{"formula": "zinc-blende Si0.5Ge0.5", "xc": "HSE06", "calculated energy gap [eV]": 1.10, "expt.": "Si0.5Ge0.5 (alloy, amorphous): optical gap 1.45 eV (film, hydrogenated a-Si,Ge:H, about 50 at.% Ge, glow discharge, Tauc plot)"}
{"formula": "GeBi2Sb2Te7", "sg": "P3m1", "case": "-0.8% biaxial strain in the (0001) plane", "xc": "PBE0@PBE", "remark": "doubtful: the step to a band edge, which was taken from another method's bands, may not hold here", "calculated energy gap [eV]": 0.94}
{"formula": "Ba3HfZr2O9", "sg": "Cmmm", "xc": "HSE06@PBE", "calculated energy gap [eV]": 5.14}
{"formula": "IrRu3O8", "sg": "Cmmm", "xc": "WC", "calculated energy gap [eV]": 0.00}
{"formula": "ordered In0.8Al0.2P0.2As0.8", "sg": "Cm, monoclinic", "case": "under biaxial strain of -3% in the (010) plane, other dimensions fixed", "xc": "HSE06@PBE", "calculated energy gap [eV]": 1.14}
{"formula": "CuO", "sg": "P6_3/mmc, hexagonal", "xc": "PBEsol+D3(BJ)", "calculated energy gap [eV]": 0.00}
{"formula": "Cd2ZnSeTe2", "sg": "Imm2", "xc": "PBE", "calculated energy gap [eV]": 0.52}
{"formula": "WS2", "case": "atomically thin sheet, uniaxially strained by -0.5% along a shortest lattice vector", "xc": "HSE06", "calculated energy gap [eV]": 2.33}
{"formula": "GaAlO3", "sg": "R3c, rhombohedral", "case": "uniaxial [0001] strain of +2.4%", "xc": "PBE0@PBE", "calculated energy gap [eV]": 6.28, "expt.": "GaAlO3 (alloy, R-3c): band gap 6.45 eV (film, XPS energy-loss onset)"}
{"formula": "CaZrO3", "sg": "P3m1, trigonal", "case": "under biaxial strain of +2% in the (0001) plane, other dimensions fixed", "xc": "LDA (VWN)", "calculated energy gap [eV]": 3.51}
{"formula": "Ge2Si", "sg": "C2/m", "xc": "HSE06@PBE", "calculated energy gap [eV]": 0.98}
{"formula": "Al2CS", "sg": "P3m1, trigonal", "xc": "PBEsol+D3", "calculated energy gap [eV]": 1.50}